First-principles data

r2SCAN+D3(BJ) gives Al2 S3 (Cm) a volume per atom of 19 Å³/atom.
r2SCAN gives MgBeSnPbP2As2 (P1) a volume per atom of 24 Å³/atom.
PBEsol gives ordered Na0.5Li0.5NbS2 (P-3m1) a volume per atom of 16 Å³/atom.
r2SCAN gives wolframite InTaO4 (P2/c) (+0.5% (001) biaxial strain) a volume per atom of 12 Å³/atom. Experimentally, unstrained InTaO4 (P2/c) has a volume of 11.98 Å³/atom (diffraction).
PBEsol+D3(BJ) predicts that BaAgC2 (P4/mmm) has a volume per atom of 18 Å³/atom.
SevenNet-l3i5+D3(BJ) (machine-learned potential) predicts that In2 La1 O6 Sc1 (R-3) (+1.6% strain applied along the [11-20] axis) has a volume per atom of 15 Å³/atom.
PBEsol gives Li2InAlS2Se2 (C2) a volume per atom of 23 Å³/atom.
PBEsol gives Ag2 Cl6 Na1 Sc1 (R-3) (-2% strain applied along the [1-100] axis) a volume per atom of 23 Å³/atom.
PBEsol gives HgMg4S5 (I-4m2) a volume per atom of 23 Å³/atom.
rMS-RPBEl gives Cu2 Sc3 Zn1 (P4/mmm) a volume per atom of 18 Å³/atom.
r2SCAN+rVV10 predicts that Ge2 Ni2 Pd1 Ru1 (P4mm) has a volume per atom of 13 Å³/atom.
HSE06 predicts that In3 S2 Se2 (C2/m) has a volume per atom of 24 Å³/atom.
PET-OMAD-S (machine-learned potential) gives Ta2AlC MAX phase (P63/mmc) a volume per atom of 14 Å³/atom.
LDA predicts that Au1 Pt2 Zn1 (I-4m2) has a volume per atom of 15 Å³/atom.
HSE06 predicts that Mg2Pb3S3Se2 (R-3m) has a volume per atom of 24 Å³/atom.
MACE-MPA-0 (machine-learned potential) gives In4 Ir1 La2 Pd1 (Amm2) a volume per atom of 24 Å³/atom.